Calculated properties

DFT-PBE predicts that orthorhombic divanadium pentasulfide (Cmmm) has an E_form of -0.40 eV/atom.
DFT-PBEsol predicts that MgGd2Ge2 (P4/mbm) has a mean atomic volume of 22.2 Å³ per atom. In the lab, MgGd2Ge2 (P4/mbm) shows a volume of 22.77 Å³/atom (diffraction).
revPBE+D3(BJ) gives tetragonal Mg3SSe2 (I-4m2) an elastic modulus C33 of 58.95 GPa, an elastic modulus C44 of 20.33 GPa, a Poisson's ratio (Voigt–Reuss–Hill average) of 0.379, a polycrystalline longitudinal sound velocity of 4.894 km s⁻¹, a transverse sound velocity vt of the polycrystalline aggregate of 2.161 km s⁻¹ and a Debye temperature from elastic constants of 248.8 K.
DFT-PBE predicts that tetragonal LaGeGa (I-4m2) has a mean atomic volume of 23.7 Å³ per atom.
EAM (force field) predicts that L12-ordered Fe3Pt has a polycrystalline longitudinal sound velocity of 4.051 km s⁻¹, a transverse sound velocity vt of the polycrystalline aggregate of 1.690 km s⁻¹ and a Debye temperature from elastic constants of 249.0 K.
DFT-PBEsol gives orthorhombic BiSrLa (Imm2) a mean atomic volume of 35.0 Å³ per atom.
PET-MAD-S 1.6 (machine-learned potential) gives monoclinic C5Ge3Si2 (Cm) a wavenumber of the lowest-lying optical phonon at the Brillouin zone centre (negative if imaginary) of 162.5 cm-1.
DFT (LDA) gives hexagonal MoWNb2S8 (P-6m2) a computed bandgap of 0.00 eV.